Calculated properties

tetragonal CuInHf2O6 in P4/mmm, no. 123
functional: LDA+U
calculated E_gap: 0.00 eV

vacancy-ordered double perovskite potassium hexabromostannate in Fm-3m, no. 225
functional: LDA
calculated E_gap: 0.81 eV

monoclinic ordered ZrSnS0.5Se3.5 in Cm, no. 8, -1.5% (100) biaxial strain
functional: PBE+D3(BJ)
calculated E_gap: 0.00 eV

orthorhombic ordered Mg0.5Zn0.5O in Pmn21, no. 31, uniaxial [010] strain of -3%, laterally clamped
functional: HSE06@PBE
calculated E_gap: 3.65 eV
observed: Mg0.5Zn0.5O (alloy, P63mc): band gap = 4.5 eV (film)

monoclinic ordered SnGe1.5Si0.5N4 in C2, no. 5, +2.4% (001) biaxial strain
functional: PBE0@PBE
calculated E_gap: 2.73 eV

Y2Mn2N3Cl3 in P-6m2
functional: PBE
calculated E_gap: 0.00 eV

rhombohedral PtCoO2 in R-3m, no. 166, uniaxial [0001] strain of +3%, laterally clamped
functional: PBE
calculated E_gap: 0.00 eV
observed: unstrained PtCoO2 (delafossite 3R, R-3m): band gap = 0 eV (metallic, no gap)

cubic AgCu2Ga in F-43m, no. 216, constrained to the AgCu2Al lattice
functional: PBEsol
calculated E_gap: 0.00 eV

trigonal ordered Cd0.5Hg0.5Te in P3m1, no. 156, +1.5% (0001) biaxial strain
functional: PBEsol
calculated E_gap: 0.00 eV

rhombohedral ordered InGa0.5Al0.5O3 in R3, no. 146, +2.4% biaxial strain in (0001), no Poisson relaxation
functional: HSE06@PBE
calculated E_gap: 3.12 eV

SnSi2O6 in C2
functional: HSE06@PBE
calculated E_gap: 5.22 eV

tetragonal Ba3ZrTi2O9 in P4mm, no. 99, external pressure of 15 GPa
functional: HSE06
calculated E_gap: 3.35 eV